formula; symmetry; case; measured; theory; remark; result
PtNiSi2; #99; -; -; RPBE; -; heat of formation -0.44 eV/atom
NiAsSe; #198; at 8 GPa; "NiAsSe (P213) at ambient pressure: a = 5.845 Å; NiAsSe (jolliffeite, Pa-3) at ambient pressure: density = 7.1 g/cm³ (calculated from X-ray cell)"; DFT-PBE; -; "unit-cell edge length a 5.748 Å; mass density 7.434 g cm⁻³; avg. NN distance rNN 2.380 Å; shortest As–neighbor distance in the first coordination shell 2.370 Å; longest As bond length in the first coordination shell 2.473 Å; volume change -6.488 %"
rhombohedral GeTe; -; -; shear modulus = 20 GPa (resonant ultrasound spectroscopy at room temperature), Young's modulus = 58.5 GPa (rhombohedral, ceramic, 300 K, derived from ultrasonic sound velocities); DFT-PBE; -; "shear modulus (VRH average) 23.88 GPa; Young's modulus E in the Hill approximation 57.72 GPa; stiffness matrix element C11 88.05 GPa; stiffness matrix element C12 18.01 GPa; stiffness matrix element C13 18.59 GPa"
CuF2; #61; -1% uniaxial strain along [100]; unstrained CuF2 (P21/c): density = 4.85 g/cm³; r2SCAN+D3(BJ); -; "unit-cell edge length a 4.618 Å; lattice constant b 5.065 Å; c-axis lattice parameter 5.523 Å; mass density 5.221 g cm⁻³; avg. NN distance rNN 1.899 Å; shortest F–neighbor distance in the first coordination shell 1.899 Å"
MoAsI; #187; -; -; optB88-vdW; doubtful: it includes the strain energy of another functional's geometry; heat of formation -0.01 eV/atom
SrPbTi2O6; #123; +1% biaxial strain in the (001) plane; -; DFT-PBE; doubtful; effective mass of electrons 0.66 mₑ
Al3PAs2; #44; -; -; DFT-PBEsol; -; volume per atom 22.1 Å^3/atom
In3Al2P2As3; R3m; -; -; GFN1-xTB (tight binding); -; softest optical mode frequency at q = 0 (negative if unstable) 17.05 cm^-1
CdZn2SSe2; #8; +0.5% uniaxial strain along [100]; -; DFT-PBEsol; -; volume per atom 23.5 Å^3/atom
W2SeTe3; P3m1; -2.4% uniaxial strain along [11-20]; -; rev-vdW-DF2; -; "unit-cell edge length a 3.475 Å; c-axis lattice parameter 13.93 Å; mass density 9.588 g cm⁻³; avg. NN distance rNN 2.671 Å; shortest Se–neighbor distance in the first coordination shell 2.560 Å; longest Se bond length in the first coordination shell 2.578 Å"
HfPbO4; #115; on the lattice of HfZrO4; -; DFT-PBE; doubtful; mean electronic dielectric constant ε∞ 6.753
NbWO4; #65; +2.25% uniaxial strain along [001]; -; DFT-PBE; -; "DOS near EF (about ±0.2 eV) 0.520 states/eV per atom; energy difference ΔE with respect to the unstrained lattice 5.158 meV per atom; uniaxial stress (+ tensile, − compressive) 6.395 GPa"
MnCo3Ni; R3m; -; -; r2SCAN+rVV10; -; "DOS near EF (about ±0.2 eV) 0.701 states/eV per atom; DOS spin polarization near EF -59.03 %; largest single-site spin moment (m_max) 3.517 μB"
In7P5As2; #44; Imm2 order with 29% unlike pairs; -; GFN1-xTB (tight binding); -; softest optical mode frequency at q = 0 (negative if unstable) 21.26 cm^-1
fluorite-type LaH2; #225; +0.75% uniaxial strain along [001]; -; PET-OMAD-S (machine-learned potential); -; "energy difference ΔE with respect to the unstrained lattice -0.221 meV per atom; uniaxial stress (+ tensile, − compressive) -0.602 GPa"
In2BN3; #36; -; -; HSE06@PBE; -; calculated direct band gap 2.092 eV